Computed values

According to DFT-r2SCAN, YbNi2 (space group Fd-3m) has a calculated band gap of 0.0 eV. Experimentally, YbNi2 (Fd-3m) has a band gap of 0 eV (a metal, no gap).
At the DFT-HSE06 level, the magnesium vanadium oxide MgV2O6 (space group C2/m, #12) shows a calculated band gap of 4.2 eV.
At the DFT-HSE06 level, NaRhP2O7 (space group P21/c, #14) shows a calculated band gap of 3.6 eV.
According to DFT-HSE06, the thallium yttrium scandium telluride Tl2YScTe4 (space group R-3m, #166) has a calculated band gap of 0.7 eV.
At the r2SCAN+U+rVV10 level, the strontium vanadium fluoride SrV2F12 (space group P21, #4) shows a calculated band gap of 3.7 eV.
At the DFT-HSE06 level, the zinc tin nitride ZnSnN2 (space group P-4m2, #115) shows a calculated band gap of 1.2 eV.
According to DFT-HSE06, K4Na4Tl3InAl4F24 (space group P-42m, #111) has a calculated band gap of 5.5 eV.
According to DFT-HSE06, the lithium ruthenium oxide Li7Ru6O18 (space group C2/m, #12) has a calculated band gap of 1.8 eV.
At the DFT-HSE06 level, Li6HgSi3Te2S8 (space group C2, #5) shows a calculated band gap of 3.1 eV.
According to DFT-HSE06, the cesium cerium zinc sulfide CsCeZnS3 (space group Cmcm, #63) has a calculated band gap of 3.4 eV.
According to DFT-HSE06, Ba2Mo2O4(OH)F7 (space group P1, #1) has a calculated band gap of 5.0 eV.
According to DFT-r2SCAN, Ni8Zn6Te (space group P4/mmm) has a calculated band gap of 0.0 eV.
At the r2SCAN+U level, the cobalt platinum oxide Co2Pt3O8 (space group R-3m, #166) shows a calculated band gap of 0.7 eV.
According to DFT-HSE06, the potassium iridium oxide K3IrO5 (space group Immm, #71) has a calculated band gap of 0.9 eV.
At the DFT-HSE06 level, Hf3Ir2CuInSb2 (space group Imm2, #44) shows a calculated band gap of 1.0 eV.
According to DFT-HSE06, the calcium titanium oxide CaTi2O5 (space group Pmmn, #59) has a calculated band gap of 4.9 eV.